DFT results

| Formula | Space group | Case | Method | Remark | Result | lab value |
|---|---|---|---|---|---|---|
| alpha-cristobalite GeO2 | P41212 | neutral H_i defect, O-rich environment, 24 atoms per supercell | MS1 | doubtful: the cell isn't fully relaxed | defect formation enthalpy ΔHf 1.76 eV | - |
| Cd2RaSb2(11-20) slab | P-3m1 | film thickness 12.0 Å | DFT (PBEsol) | - | calculated smallest direct gap 0.345 eV | - |
| Sn2SiGe3(100) slab | I-4m2 | slab thickness 8.4 Å, H-passivated | DFT (PBEsol) | - | ionization energy 4.36 eV | - |
| Ga3ZnLa(001) slab | P21/m | film thickness 5.7 Å | r2SCAN meta-GGA | - | surface energy per unit area 0.60 J m⁻² | - |
| ZnCd3S2Te2 | Pmm2 | neutral v_S defect (next to 4 Cd), vs. pure elements, 32 atoms/cell | DFT-LDA | doubtful: it includes the strain energy of another functional's geometry | defect formation enthalpy ΔHf 3.04 eV | - |
| SrBa2Cl6 | Immm | - | DFT (PBEsol) | - | lattice parameter a 5.041 angstrom; lattice parameter b 7.135 angstrom; c lattice constant 15.07 angstrom | - |
| Pd3IrNb4Si4 | Pm | Ge_Si defect (site 4 of 4), site fraction 1/8 | DFT (PBEsol) | - | ΔE_sub 0.81 eV | - |
| Lu2Ga2B4O11N | P1 | - | BEEF-vdW | - | maximum local spin moment 0.564 μB | - |
| Zr3Hf2N4 | P-3m1 | - | HISS | - | density of states within about 0.2 eV of the Fermi energy 0.300 states/eV per atom | - |
| Cu2Ni3Co(11-20) slab | P3m1 | film thickness 7.4 Å | PET-OMat-S (machine-learned potential) | - | surface energy per unit area 2.20 J m⁻² | - |
| Cu2O | Cmcm | - | MACE-MPA-0 (machine-learned potential) | - | V/N 13.8 Å³ per atom | Cu2O (Pn-3m): volume = 12.96 Å³/atom (diffraction) |
| Al2In3Sc3N8 | P3m1 | Co_Al defect (site 2 of 2), site fraction 1/4 | r2SCAN meta-GGA | doubtful: the run may have ended in a false, metastable or unconverged electronic or spin state | ΔE_sub 4.49 eV | - |
| MoCo2Ni | I-4m2 | (100) surface, 3.5 Å film | DFT (PBEsol) | - | calculated E_gap 0.00 eV | - |
| Zn2Ge2AsSb3 | C2 | - | PET-OMat-S (machine-learned potential) | - | formation energy from the elements -0.03 eV/atom | - |
| NiMg7O8 | P4/mmm | neutral v_O defect (site 3 of 4), simulation box of 32 atoms | HISS | - | calculated occupied-unoccupied gap 1.993 eV; net spin magnetic moment per cell 4 μB; maximum local spin moment 1.774 μB | - |
| Cu5Ag4(001) slab | P-1 | film thickness 17.5 Å | r²SCAN+rVV10 | - | surface energy per unit area 1.46 J m⁻² | - |